Calculated properties

1. orthorhombic LaNO$_2$Ti (#51): HSE06 calculated smallest direct gap 1.765 eV
2. tetragonal O$_5$SbTa (#107): PBE calculated smallest direct gap 2.015 eV
3. O3-NaO$_2$Sc, -1.5% equibiaxial strain in (0001): GW (G0W0@PBEsol) calculated smallest direct gap 7.113 eV
4. rhombohedral GaN$_2$Y (#166): HSE06@PBE calculated smallest direct gap 3.069 eV
5. rhombohedral Ba$_2$ClP (#166), +0.8% uniaxial deformation along [11$\bar{2}$0]: PBEsol calculated smallest direct gap 1.038 eV
6. orthorhombic CdSSeZn (#25), 1.5 GPa: PBE calculated smallest direct gap 1.076 eV [measured: Cd0.5Zn0.5S0.5Se0.5 (wurtzite, P63mc): band gap = 2.45 eV (film, 300 K, optical transmission)]
7. tetragonal Cd$_2$SSe (#115), +1.5% equibiaxial strain in (001): RPBE calculated smallest direct gap 0.763 eV
8. rhombohedral Bi$_2$MgO$_6$Ti (#148): HSE06 calculated smallest direct gap 3.675 eV